Computed values

Task: estimate the r2SCAN meta-GGA result for tetragonal AlAgTe2 (P-4m2).
Answer: average electron effective mass 0.14 m_0

Task: estimate the DFT (PBEsol) result for tetragonal AgCuLu4La2 (I4mm).
Answer: formation energy -0.05 eV per atom

Q: What does HISS give for monoclinic AlZnNi3Ca (P2/m) (under uniaxial strain of -1% in the [100] direction)?
A: The calculated band gap is 0.00 eV.

Task: estimate the r2SCAN+SOC result for Ti2Zr2N (P4/mmm).
Answer: average DOS within approximately ±0.4 eV of the Fermi level 0.881 states/eV per atom

Task: estimate the MS0 result for triclinic V2Mn3O8 (P-1) (with the lattice vectors of Zn3V2O8).
Answer: highest spin magnetic moment among all atomic sites 4.418 μ_B
As measured, unstrained V2Mn3O8 (Cmce) has an ordered moment of 4 μB (for Mn, 3.04 K, neutron powder diffraction).

Task: estimate the WC result for orthorhombic TaTi2Si6 (C222).
Answer: calculated band gap 0.00 eV

Q: What does PBEsol+DMFT give for HfV2O4 (Imma)?
A: The maximum long-time d-shell magnetic moment in the paramagnetic phase is 2.829 μ_B and the highest instantaneous on-site magnetic moment of the d electrons is 2.931 μ_B.

Task: estimate the BEEF-vdW result for Hf2Zr2O (P4/mmm).
Answer: average DOS within approximately ±0.2 eV of the Fermi level 0.757 states/eV per atom

Task: estimate the DFT (PBEsol) result for rhombohedral Zn5Cd2BeS8 (R3m).
Answer: B_0 74 GPa

Task: estimate the DFT-LDA result for orthorhombic BaSeBr (Immm).
Answer: cell volume per atom 33.9 Å^3/atom

Task: estimate the MACE-MPA-0 (machine-learned potential) result for rhombohedral VTi7C4 (R3m) (remark: without LO-TO splitting).
Answer: highest-frequency Γ mode without LO–TO splitting 677 cm^-1

Q: What does DFT (PBEsol) give for Cu3In (I4/mmm)?
A: The formation energy is 0.02 eV per atom.

Q: What does DFT (PBEsol) give for SrCaPd2O6 (Amm2)?
A: The Voigt–Reuss–Hill shear modulus is 73.35 GPa, the E_Hill is 189.6 GPa, the maximum zone-centre phonon frequency ω_max of the modelled cell is 625.4 cm^-1, the mixing enthalpy with respect to Cmcm CaPdO3 and Cmcm SrPdO3 is 6.544 meV atom⁻¹, the Voigt-Reuss-Hill Poisson ratio ν_VRH is 0.292 and the aggregate compressional wave velocity V_P is 6.315 km s⁻¹.

Q: What does SevenNet-l3i5 (machine-learned potential) give for rhombohedral Mg5SSe3Te (R3m) (remark: without LO-TO splitting)?
A: The highest-frequency Γ mode without LO–TO splitting is 349 cm^-1.

Task: estimate the DFT-LDA result for rhombohedral Ge3SbGaTe6 (R3m).
Answer: average DOS within approximately ±0.4 eV of the Fermi level 0.349 states/eV per atom

Task: estimate the PET-MAD-S 1.6 (machine-learned potential) result for tetragonal ZnK2MgH4F2 (I4/mmm).
Answer: elastic Debye temperature θ_D 462.1 K

Task: estimate the r2SCAN+rVV10 result for monoclinic RhRu2 (C2/c) (with the lattice vectors of Ru2Ni).
Answer: average DOS within approximately ±0.2 eV of the Fermi level 0.742 states/eV per atom

Task: estimate the r2SCAN meta-GGA result for hexagonal AuTi6As2 (P-62m).
Answer: bulk resistivity at room temperature 50.1 uOhm cm

Q: What does r2SCAN meta-GGA give for tetragonal Al3AgAs2Te2 (P-4m2) ((100) in-plane biaxial strain of +1.6%)?
A: The frequency of the lowest Γ-point optical mode (negative values denote imaginary frequencies) is 34.48 cm^-1.

Task: estimate the DFT (PBEsol) result for HgBe4S2Te3 (R3m).
Answer: calculated band gap 0.00 eV

Task: estimate the HSE06 hybrid DFT result for EuTi2Ir2 (I4/mmm) (on the lattice of CaTi2Ir2).
Answer: average DOS within approximately ±0.2 eV of the Fermi level 0.594 states/eV per atom, spin polarization around the Fermi energy 43.39 % and highest spin magnetic moment among all atomic sites 6.952 μ_B

Q: What does r2SCAN+SOC give for trigonal ZrLu2N3 (P-3m1)?
A: The average DOS within approximately ±0.4 eV of the Fermi level is 0.172 states/eV per atom.

Q: What does r2SCAN meta-GGA give for monoclinic Co10NbTa (C2/m)?
A: The formation energy is -0.01 eV per atom.

Task: estimate the DFT (PBEsol) result for orthorhombic SrBa3O8 (Immm).
Answer: hole effective mass (harmonic mean over directions) 2.685 m_0 and maximum zone-centre phonon frequency ω_max of the modelled cell 922.2 cm^-1

Task: estimate the DFT (PBEsol) result for monoclinic NbLaBa2O6 (C2/m) (under uniaxial strain of +1% in the [100] direction).
Answer: calculated band gap 3.12 eV

Q: What does r2SCAN meta-GGA give for trigonal AlSc2F9 (P-3m1)?
A: The cell volume per atom is 14.7 Å^3/atom.

Q: What does LDA+SOC give for trigonal Cd3N2 (P-3m1)?
A: The average DOS within approximately ±0.2 eV of the Fermi level is 0.098 states/eV per atom.

Q: What does r2SCAN+rVV10 give for cubic Cu4AlTa (F-43m)?
A: The cell volume per atom is 12.9 Å^3/atom.

Q: What does HSE06 hybrid DFT give for orthorhombic Al2LuN3 (Imm2)?
A: The formation energy is -1.41 eV per atom.

Task: estimate the r2SCAN+rVV10 result for Y2CuGe (Amm2).
Answer: calculated band gap 0.00 eV

Task: estimate the r2SCAN meta-GGA result for monoclinic Cu2CaSiSe2Te2 (C2) (remark: doubtful).
Answer: hole effective mass (harmonic mean over directions) 1.164 m_0

Q: What does vdW-DF-C09 give for trigonal Zn2MgO3 (P3m1) (external pressure of 15 GPa)?
A: The cell volume per atom is 10.9 Å^3/atom.